| Crystal | Symmetry | Case | Theory | Remark | Highest zone-center phonon [cm⁻¹] | measured |
|---|---|---|---|---|---|---|
| ordered AlSe0.75S0.25 | No. 156 | - | PBE+D3(BJ) | without LO-TO splitting | 471 | - |
| GaS | - | 2D form, under an in-plane biaxial strain of +1.2% | PET-OMat-S (machine-learned potential) | without LO-TO splitting | 337 | - |
| Bi2Te2Se | - | 2D form | DFT (PBEsol) | without LO-TO splitting | 159 | - |
| wurtzite InN | No. 186 | +1.5% (0001) biaxial strain, out-of-plane dimension fixed | GFN1-xTB (tight binding) | without LO-TO splitting | 418 | InN (F-43m): highest zone-centre phonon = 457 cm⁻¹ (film, Raman scattering) |
| BaMg2Bi2 | No. 164 | - | PET-OMat-S (machine-learned potential) | without LO-TO splitting | 219 | - |
| TaNbMo | No. 156 | - | MACE-MPA-0 (machine-learned potential) | without LO-TO splitting | 205 | - |
| Cs2LiAsBr6 | No. 123 | - | PET-MAD-S 1.6 (machine-learned potential) | without LO-TO splitting | 203 | - |
| GaIn4P4As | No. 160 | - | r2SCAN meta-GGA | without LO-TO splitting | 360 | - |
| 2H-GaSb | - | -1.5% uniaxial strain parallel to [0001] | MACE-MPA-0+D3(BJ) (machine-learned potential) | without LO-TO splitting | 218 | unstrained GaSb (zinc blende, F-43m): highest zone-centre phonon = 225.6 cm⁻¹ (Raman scattering) |
| ordered Hf0.5Zr0.5O2 | No. 115 | +0.8% uniaxial strain parallel to [001] | DFT (PBEsol) | without LO-TO splitting | 658 | - |
| Rb2Mg2SbBi | No. 99 | -2% uniaxial strain parallel to [001] | PET-MAD-S 1.6 (machine-learned potential) | without LO-TO splitting | 257 | - |
| RuNiSi4 | No. 166 | - | DFT (PBEsol) | without LO-TO splitting | 363 | - |
| cotunnite (PbCl2) | - | +3.6% (010) biaxial strain, out-of-plane dimension fixed | DFT (PBEsol) | without LO-TO splitting | 215 | - |
| ordered Sn0.5Ge0.5O2 | No. 65 | +3% (001) biaxial strain | PBE+D3(BJ) | without LO-TO splitting | 724 | - |
| SnGe3Si2N8 | No. 6 | - | SevenNet-0 (machine-learned potential) | without LO-TO splitting | 900 | - |
| AlSb | F-43m | - | DFT (PBEsol) | without LO-TO splitting | 312 | highest zone-centre phonon = 319 cm⁻¹ (infrared reststrahlen reflectivity) |
| Cu3Sb2 | No. 224 | - | DFT (PBEsol) | without LO-TO splitting | 217 | - |
| GeSi7 | P3m1 | - | DFT (PBEsol) | without LO-TO splitting | 497 | - |
| ScN | No. 186 | keeping the GaN lattice | DFT (PBE) | without LO-TO splitting | 713 | ScN (Fm-3m): highest zone-centre phonon = 340.7 cm⁻¹ (film, spectroscopic ellipsometry) |
| ordered Zn0.5Cd0.5Te | No. 115 | +3.6% (001) biaxial strain | r2SCAN meta-GGA | without LO-TO splitting | 158 | - |
| WTiSi2 | No. 187 | - | DFT (PBE) | without LO-TO splitting | 413 | - |
| tetragonal BaTiO3 | P4mm | +3% biaxial strain in the (100) plane, other dimensions held | DFT (PBEsol) | without LO-TO splitting | 571 | unstrained BaTiO3 (P4mm): highest zone-centre phonon = 515 cm⁻¹ (single crystal, Raman) |
| 2H-SiC | P63mc | -1.5% biaxial strain in the (0001) plane | DFT (PBE) | without LO-TO splitting | 830 | unstrained SiC (3C (zinc blende), F-43m): highest zone-centre phonon = 797.5 cm⁻¹ (292 K, FTIR reflectance) |
| rutile TiO2 | P42/mnm | -3% biaxial strain in the (001) plane | PW91 | without LO-TO splitting | 830 | unstrained TiO2 (P42/mnm): highest zone-centre phonon = 828 cm⁻¹ (300 K, polarised Raman) |